Relaxed structures from a DFT study of interstitial Pt in BaTiO3 (R3m)

They can include metastable forms and reference structures, such as a clean host or a free molecule. Learned potentials proposed many of the starting structures, and made any amorphous part.

A periodic cell (Ba12O36PtTi12, charge +6, net moment 4 μB), relaxed in DD-RSH-CAM with forces of up to 0.27 eV/Å left:
61
Lattice="-5.6797 6.5584 -4.6628 2.8399 8.198 4.6628 5.6797 6.5584 -4.6628" pbc="T T T"
O 1.399 12.3 -6.962
O 2.843 9.858 -6.937
O -1.414 12.261 -6.923
O -2.875 9.658 -6.845
O -0.013 14.681 -6.845
Ti 0.082 13.075 -5.959
Ti -2.643 8.278 -5.733
Ba 2.875 11.521 -4.676
O -2.854 6.492 -4.564
O -1.387 9.017 -4.582
O 4.263 9.012 -4.603
O 1.402 9.069 -4.604
O 0.014 11.423 -4.605
Ba -2.838 11.485 -4.628
O 1.493 13.852 -4.574
O 2.776 16.329 -4.602
O 1.356 18.802 -4.574
O 2.832 6.462 -4.492
O -4.261 8.985 -4.531
Ba -0.021 15.803 -4.221
Ti 5.68 9.72 -3.723
Ti 0.09 9.881 -3.66
Ti 2.86 14.822 -3.638
Ti -2.81 5.052 -3.514
Ti 2.829 5.152 -3.326
Ba 5.639 13.604 -2.678
Ba 2.847 18.022 -2.359
O -1.404 5.745 -2.314
O 1.41 5.72 -2.268
O 0.004 8.137 -2.31
Ba -2.825 8.228 -2.319
Ba 2.838 8.244 -2.345
O 1.441 10.655 -2.258
Ba 0.045 13.077 -2.343
O 4.27 15.677 -2.306
O -1.471 10.701 -2.245
O 2.919 12.958 -2.217
O -2.904 13.064 -2.229
O 1.427 15.519 -2.171
O 4.39 10.693 -2.089
O 6.977 10.713 -2.108
O -1.455 15.527 -2.14
Ti -0.055 6.673 -1.349
Ti 5.685 16.544 -1.328
Ti -2.583 11.601 -1.181
Ti 2.594 11.55 -1.156
Pt 5.695 11.512 -0.984
Ba 2.91 14.779 -0.069
O -1.459 7.439 -0.042
O 1.414 7.42 -0.048
Ba -0.01 9.895 -0.047
O -1.414 12.31 0.034
O 1.416 12.294 0.042
Ba 8.449 14.76 -0.021
O 4.128 7.3 0.125
O 2.888 9.769 0.089
O 4.34 12.224 0.094
O 0.001 4.808 0.214
Ti 2.743 8.158 0.964
Ba 2.85 11.48 2.328
O 1.36 9.119 2.383

A periodic cell (Ba12O36PtTi12, charge +2), relaxed in HSE06:
61
Lattice="-5.6797 6.5584 -4.6628 2.8399 8.198 4.6628 5.6797 6.5584 -4.6628" pbc="T T T"
Ba 0.043 9.869 -6.958
O -2.737 9.782 -6.883
O 1.4 17.203 -6.883
O 2.837 9.851 -6.831
O 1.282 12.372 -6.823
Ti -0.125 13.129 -5.955
Ba 0.023 16.38 -4.675
Ba 0.029 6.52 -4.626
O 2.854 6.569 -4.593
O 1.425 18.919 -4.567
O -2.808 6.513 -4.521
O -1.462 8.986 -4.506
O 4.256 8.98 -4.532
O 1.292 9.08 -4.494
O -0.179 11.444 -4.538
O 4.16 14 -4.502
O 1.379 14.103 -4.495
O 2.822 16.437 -4.524
Ba 2.322 11.768 -4.331
Ti -0.095 9.787 -3.573
Ti 2.838 14.852 -3.576
Ti 5.766 9.768 -3.47
Ba 2.794 8.262 -2.359
O 4.221 5.799 -2.271
Ba -2.856 8.141 -2.268
Ba -0.063 13.132 -2.293
Ba 5.621 13.081 -2.343
O -1.451 5.737 -2.16
O 1.348 5.778 -2.22
O -0.051 8.154 -2.194
O 5.619 8.223 -2.241
O -1.508 10.655 -2.188
O 4.166 10.694 -2.224
O -2.861 13.065 -2.246
O -1.29 15.53 -2.202
O 1.467 15.602 -2.158
O 4.304 15.627 -2.204
O 1.384 10.697 -2.15
O 2.798 13.094 -2.142
Ti -2.838 11.462 -1.262
Ti 2.823 11.47 -1.254
Ti 0.08 6.592 -1.23
Ti 0.123 16.34 -1.233
Ti 5.715 16.26 -1.236
Pt -1.388 4.078 -1.01
Ba 2.812 4.867 -0.023
Ba 0 9.842 0.019
Ba -2.783 14.755 -0.032
O 1.346 2.484 0.15
O 1.404 7.357 0.088
O 4.181 7.359 0.082
O 2.833 9.705 0.068
O -1.369 12.319 0.115
O 4.378 12.343 0.069
O 0.021 4.926 0.152
O 1.411 12.299 0.172
Ti 2.819 8.097 1.034
Ti 0.033 13.088 1.049
Ti 5.775 13.124 1.035
Ba 3.267 11.22 2.029
O 1.384 9.024 2.425

A periodic cell (Ba12O36PtTi12, charge +2), relaxed in DD-RSH-CAM with forces of up to 0.16 eV/Å left:
61
Lattice="-5.6797 6.5584 -4.6628 2.8399 8.198 4.6628 5.6797 6.5584 -4.6628" pbc="T T T"
Ba 0.052 9.876 -6.96
O -2.729 9.769 -6.873
O 1.396 17.205 -6.882
O 2.844 9.838 -6.839
O 1.261 12.383 -6.807
Ti -0.146 13.137 -5.961
Ba 0.019 16.382 -4.672
Ba 0.039 6.523 -4.63
O 2.861 6.569 -4.601
O 1.428 18.924 -4.57
O -2.793 6.501 -4.518
O -1.465 8.983 -4.504
O 4.261 8.987 -4.539
O 1.277 9.088 -4.486
O -0.186 11.437 -4.532
O 4.153 14.01 -4.498
O 1.387 14.117 -4.484
O 2.823 16.443 -4.528
Ba 2.314 11.777 -4.334
Ti -0.106 9.789 -3.574
Ti 2.836 14.867 -3.577
Ti 5.765 9.766 -3.461
Ba 2.786 8.272 -2.37
Ba 5.611 13.076 -2.351
O 4.214 5.801 -2.278
Ba -2.86 8.134 -2.268
O -2.862 13.059 -2.251
Ba -0.067 13.135 -2.299
O -1.448 5.735 -2.161
O 1.341 5.787 -2.215
O -0.056 8.15 -2.192
O 5.606 8.223 -2.239
O -1.518 10.655 -2.188
O 4.162 10.692 -2.21
O -1.267 15.537 -2.186
O 1.483 15.604 -2.157
O 4.315 15.63 -2.204
O 1.39 10.702 -2.147
O 2.801 13.081 -2.136
Ti -2.845 11.46 -1.266
Ti 2.817 11.473 -1.255
Ti 0.077 6.594 -1.234
Ti 0.144 16.34 -1.233
Ti 5.727 16.256 -1.248
Pt -1.393 4.075 -1.021
Ba 2.805 4.862 -0.028
Ba -0.004 9.842 0.011
Ba -2.767 14.755 -0.039
O 0.007 4.911 0.149
O 1.4 7.351 0.084
O 4.174 7.354 0.079
O 2.828 9.691 0.082
O -1.353 12.325 0.114
O 4.389 12.349 0.082
O 1.339 2.486 0.17
O 1.42 12.293 0.17
Ti 2.805 8.086 1.025
Ti 0.052 13.081 1.041
Ti 5.785 13.136 1.024
Ba 3.278 11.216 2.037
O 1.385 9.015 2.423

A periodic cell (Ba12O36PtTi12, charge +3, atomic moments summing to 0.9 μB), relaxed in r2SCAN:
61
Lattice="-5.6797 6.5584 -4.6628 2.8399 8.198 4.6628 5.6797 6.5584 -4.6628" pbc="T T T"
Ba -0.015 9.843 -6.984
O -1.332 12.198 -6.965
O 0.139 14.721 -6.952
O 1.451 12.308 -6.885
O 2.825 9.823 -6.834
Ti 0.135 13.052 -5.869
Ba 0.048 6.552 -4.653
O 4.388 9.042 -4.661
Ba -2.794 11.491 -4.702
Ba 0.007 16.343 -4.699
O -2.829 6.589 -4.588
O -1.4 9.03 -4.639
O -4.231 9.062 -4.63
Ba 2.885 11.421 -4.64
O 0.024 11.45 -4.594
O 1.41 13.896 -4.574
O 4.189 13.985 -4.558
O 2.699 16.399 -4.622
O 1.412 9.025 -4.53
Ti -0.003 9.803 -3.636
Ti 5.803 9.809 -3.612
Ti 2.797 14.662 -3.543
Ba 3.323 7.936 -2.657
Ba 5.693 13.15 -2.365
O -1.406 5.748 -2.268
O 1.394 5.754 -2.269
Ba -2.795 8.207 -2.307
O -0.041 8.199 -2.277
O 4.213 10.68 -2.27
Ba 0.018 13.065 -2.295
O 2.814 13.095 -2.264
O -1.422 15.555 -2.3
O 1.37 15.572 -2.254
O -0.001 17.989 -2.302
O 1.399 10.613 -2.229
O -1.477 10.701 -2.242
O 4.234 15.584 -2.184
Ti -0.006 6.394 -1.25
Ti -2.897 11.423 -1.268
Ti 3.008 11.541 -1.169
Ti 0.085 16.412 -1.235
Ti 5.715 16.374 -1.249
Pt 1.417 9.013 -1.127
O 0.029 4.942 0.03
O 1.4 7.436 -0.005
O 4.26 12.271 0.034
O 7.059 12.28 0.017
O 5.708 14.64 0.014
Ba -2.77 14.732 -0.032
O 4.207 7.392 0.053
O 2.831 9.85 0.057
O 1.357 12.33 0.08
O -1.451 12.432 0.087
Ba -0.483 10.111 0.362
Ti 5.776 13.045 1.082
Ti 0.03 13.197 1.067
Ti 3.005 8.143 1.254
O 1.422 4.14 2.337
O 2.812 6.578 2.339
Ba 2.828 11.44 2.302
O 1.372 9.03 2.365
